DFT results

According to r²SCAN, ordered Hg0.5Zn0.5S (P63mc) (remark: without LO-TO splitting) has a maximum zone-center phonon frequency (no LO-TO splitting) of 333 cm⁻¹.

At the GGA-PBEsol level, Al2 Au2 Th1 (P4/nmm) (ε_biax = +1.5% in the (110) plane) shows a theoretical energy band gap of 0.0 eV.

According to PET-OMat-S (machine-learned potential), LaTiFe4Si4 (C2/m) (+3% uniaxial strain along [010]) has a strain energy per atom of 6.378 meV atom⁻¹ and a σ (uniaxial, tension positive) of 4.767 GPa.

According to DFT-LDA, B4NPAs2 (R3m) (remark: doubtful: it includes the strain energy of another functional's geometry) has an enthalpy of formation of -0.1 eV/atom.

According to MACE-MPA-0 (machine-learned potential), potassium fluorotitanate (P-3m1) has a mean atomic volume of 16 Å^3/atom. Experiment gives it a volume of 14.63 Å³/atom (diffraction).

At the PBE+D3(BJ) level, Ta2WMoSe8 (P3m1) (+1.5% uniaxial strain along [11-20], other dimensions held) shows a theoretical energy band gap of 0.0 eV.

According to r²SCAN, Al1 Cu2 In1 O4 (P-3m1) (remark: doubtful) has a hole conductivity effective mass (directional harmonic mean) of 3.313 m0.

At the GGA-PBEsol level, ordered Cd0.5Zn0.5O (P3m1) (ε_biax = -0.5% in the (0001) plane) shows an a-axis length of 3.363 Å, a unit-cell edge length c of 5.665 Å, a mass per unit volume of 6.281 g/cm3, an average nearest-neighbor distance of 2.016 Å, a minimum first-shell distance around Zn of 1.937 Å and a maximum first-shell bond length around zinc of 2.028 Å.

At the PET-OMat-S (machine-learned potential) level, As1 Cu1 S2 (P-4m2) (remark: without LO-TO splitting) shows a maximum zone-center phonon frequency (no LO-TO splitting) of 220 cm⁻¹.

According to GGA-PBE, C3 Hf1 Ta2 (I4/mmm) has an a-axis length of 3.205 Å, a unit-cell edge length c of 13.56 Å, a mass per unit volume of 13.74 g/cm3 and an average nearest-neighbor distance of 2.244 Å.

According to GGA-PBEsol, Co2 Si2 Zr1 (I4/mmm) has an average DOS within approximately ±0.2 eV of the Fermi level of 0.513 states/eV per atom, a direction-averaged ω_p of 4.400 eV, an ω_p (basal plane) of 3.671 eV, a ħω_p,c of 5.578 eV, a direction-averaged ρλ of 12.33 10⁻¹⁶ Ω m² and an in-plane ρλ product of 16.36 10⁻¹⁶ Ω m².

According to GGA-PBE, ordered Sn0.5Ge0.5 (P2) has a mean atomic volume of 24 Å^3/atom.

At the r²SCAN level, CsGa7 (R-3m) (-1% uniaxial strain along [0001]) shows a mean atomic volume of 23 Å^3/atom. Experiment gives unstrained CsGa7 (R-3m) a volume of 22.97 Å³/atom (diffraction).

At the SCAN level, Al3 In2 N8 Sc3 (Cm) (remark: doubtful: it includes the strain energy of another functional's geometry) shows an enthalpy of formation of -1.2 eV/atom.

According to MACE-MPA-0 (machine-learned potential), Ag1 C1 Li1 O3 (Pm) has an enthalpy of formation of -1.4 eV/atom.

At the LAK level, cassiterite (tin dioxide) (ε_biax = +2.4% in the (001) plane) shows a strain energy per atom of 12.99 meV atom⁻¹ and a ⟨σ_∥⟩ (tension positive) of 7.123 GPa.